Computed values

A15 Nb3Si (Pm-3n), -1.5% isotropic strain within the (001) plane
functional: DFT (PBEsol)
volume: 15.9 Å^3/atom
experiment: unstrained Nb3Si (Pm-3m): volume 18.79 Å³/atom (diffraction)

MgRu2P (Cmcm)
functional: DFT (r2SCAN)
volume: 14.3 Å^3/atom

tetragonal Pb2CaTe3 (I4/mmm)
functional: DFT (PBEsol)
volume: 32.8 Å^3/atom

cubic BaS (Pm-3m), external pressure of 1.5 GPa
functional: PBEsol+D3(BJ)
volume: 25.4 Å^3/atom
experiment: BaS (Fm-3m) at ambient pressure: volume 32.58 Å³/atom (diffraction)

triclinic C18H12AgS12 (P-1)
functional: r²SCAN+D3(BJ)
volume: 12.7 Å^3/atom

tetragonal Pb5S2SeTe2 (I4mm), +3% isotropic strain within the (110) plane
functional: MACE-MPA-0 (machine-learned potential)
volume: 33.3 Å^3/atom

tetragonal Cd3Mg2Se5 (I-4m2)
functional: CHGNet 0.3.0 (machine-learned potential)
volume: 29.0 Å^3/atom

rhombohedral CuGdO3 (R-3c)
functional: SevenNet-0 (machine-learned potential)
volume: 11.2 Å^3/atom